Task: estimate the PBE+U result for Rb$_{3}$GdO$_{3}$ [I$\bar{4}$3m, No. 217].
Answer: highest spin magnetic moment among all atomic sites 6.870 μ_B

Q: What does HSE06 hybrid DFT give for Pb$_{2}$SnTiO$_{6}$ [P4/mmm, No. 123]?
A: The calculated E$_{g}$ is 3.0 eV.

Q: What does r2SCAN meta-GGA give for Ga2GeSiO7 [Cm] (remark: doubtful)?
A: The directionally averaged hole effective mass (harmonic mean) is 2.107 m_0.

Q: What does MACE-MPA-0 (machine-learned potential) give for Y$_{2}$SnSiO$_{7}$ [Cm, No. 8]?
A: The volume is 15 Å^3/atom.

Q: What does DFT (PBE) give for RuCoCuAl$_{3}$ [Amm2, No. 38] (uniaxially strained by -2.4% along [100])?
A: The unit-cell edge length a is 2.934 angstrom, the lattice parameter b is 4.170 angstrom, the c is 12.59 angstrom, the density is 6.566 g cm⁻³, the nearest-neighbor distance averaged over all atoms is 2.516 angstrom and the shortest Cu–neighbor distance in the first coordination shell is 2.550 angstrom.

Q: What does PET-MAD-S 1.6+D3(BJ) (machine-learned potential) give for ordered SnSe$_{1.25}$S$_{0.75}$ [Cm, No. 8] (Cm ordered phase, 50% dissimilar pairs)?
A: The energy measured from that of the Cm ordering with an unlike-pair fraction of 58% is -0.391 meV/atom.

Q: What does GW (G0W0@PBE) give for Sn$_{2}$OF$_{2}$ [C2/m, No. 12]?
A: The calculated E$_{g}$ is 3.4 eV.

Task: estimate the DFT (PBEsol) result for WNb$_{2}$C$_{3}$ [P$\bar{3}$m1, No. 164] (at a pressure of 10 GPa).
Answer: calculated E$_{g}$ 0.0 eV

Task: estimate the DFT (PBEsol) result for In$_{2}$GeHfO$_{7}$ [Cm, No. 8].
Answer: density 6.407 g cm⁻³, nearest-neighbor distance averaged over all atoms 1.888 angstrom, unit-cell edge length a 6.683 angstrom, lattice parameter b 8.861 angstrom, c 5.287 angstrom and interaxial angle β in the conventional cell 101.0 degrees

Task: estimate the r2SCAN meta-GGA result for ordered Ge$_{0.5}$Si$_{0.5}$O$_{2}$ [P2, No. 3] (fixed SnSiO$_{4}$ cell).
Answer: static ε$_{r}$ 5

Task: estimate the GW (G0W0@PBE) result for KBr [Pm-3m] (at 2 GPa).
Answer: calculated E$_{g}$ 6.8 eV
Experiment gives KBr (Fm-3m) at ambient pressure an optical gap of 6.7 eV (lowest absorption peak).

Q: What does DFT (PBEsol) give for Zn3Mn [Pm-3m] (remark: not the ground state)?
A: The mean density of states in a window of roughly ±0.2 eV centred on E$_{F}$ is 0.551 states/eV per atom, the mean carrier speed at the Fermi energy is 4.644 10⁵ m/s, the DOS spin polarization near E$_{F}$ is -12.36 %, the Voigt–Reuss–Hill shear modulus is 60.85 GPa, the E$_{VRH}$ is 152.4 GPa and the elastic stiffness constant C$_{11}$ is 154.1 GPa.

Task: estimate the Stillinger-Weber (force field) result for ordered Cd$_{0.5}$Zn$_{0.5}$S [P3m1, No. 156] (under biaxial strain of +1% in the (0001) plane).
Answer: strain energy per atom 2.127 meV/atom and mean in-plane normal stress in the tension-positive convention 1.517 GPa

Q: What does PET-OMat-S (machine-learned potential) give for ordered InAs$_{0.625}$Sb$_{0.375}$ [Pmm2, No. 25] (Pmm2 ordered phase, 54% dissimilar pairs)?
A: The lowest zone-center optical phonon frequency (negative if imaginary) is 31.76 cm⁻¹.

Task: estimate the TPSS result for TaMn$_{6}$Al$_{3}$As$_{3}$ [P$\bar{6}$m2, No. 187].
Answer: total magnetic moment per atom 0.9 μB/atom

Task: estimate the rev-vdW-DF2 result for Ge$_{2}$Sc$_{2}$Te$_{5}$ [P$\bar{3}$m1, No. 164].
Answer: volume 29 Å^3/atom

Q: What does optB86b-vdW give for Li$_{9}$P$_{2}$N [R$\bar{3}$m, No. 166] (under biaxial strain of +1.5% in the (10$\bar{1}$0) plane) (remark: doubtful)?
A: The conduction-band effective mass is 0.39 m_0.

Q: What does r2SCAN meta-GGA give for CaC2-type barium peroxide (+3% strain along [110], no Poisson relaxation)?
A: The calculated E$_{g}$ is 2.6 eV.

Q: What does DFT (PBEsol) give for rutile-type palladium(II) fluoride?
A: The Fermi-level density of states is 0.773 states/eV per atom.

Task: estimate the DFT (PBE) result for Cu$_{2}$HgSiSe$_{4}$ [I$\bar{4}$, No. 82] (under biaxial strain of -0.8% in the (001) plane).
Answer: unit-cell edge length a 5.666 angstrom, c 11.59 angstrom, density 5.998 g cm⁻³, nearest-neighbor distance averaged over all atoms 2.411 angstrom, shortest Si–neighbor distance in the first coordination shell 2.342 angstrom and d$_{max}$ from Si to its first coordination shell 2.342 angstrom
In experiments on unstrained Cu2HgSiSe4 (wurtz-stannite, Pmn21), the density is 6.248 g/cm³ (300 K, X-ray).

Task: estimate the SevenNet-0 (machine-learned potential) result for cubic perovskite SrVO$_{3}$ (under biaxial strain of +0.5% in the (111) plane).
Answer: volume 12 Å^3/atom
As measured, unstrained SrVO3 (Pm-3m) has a volume of 11.32 Å³/atom (diffraction).

Task: estimate the DFT (PBE) result for Al$_{2}$In$_{2}$BiAs$_{2}$Sb [Pmm2, No. 25] (uniaxially strained by -2% along [010]).
Answer: strain energy per atom 2.187 meV/atom and applied uniaxial stress (σ > 0 for tension) -1.228 GPa

Task: estimate the MACE-MPA-0+D3(BJ) (machine-learned potential) result for MgAl$_{2}$S$_{2}$Se$_{2}$ [R$\bar{3}$m, No. 166] (under biaxial strain of -0.8% in the (0001) plane).
Answer: lowest zone-center optical phonon frequency (negative if imaginary) 44.84 cm⁻¹

Task: estimate the PET-OMat-S (machine-learned potential) result for NbNi9Ga2 [P4/mmm] (-2% biaxial strain in the (001) plane).
Answer: volume 12 Å^3/atom